How well do first-principles methods describe PbI2 (P3m1)?

### Volume
| source | value | notes |
|---|---|---|
| experiment | 41.84 Å³/atom | diffraction |
| PBE | 49.5 Å³/atom | calculated |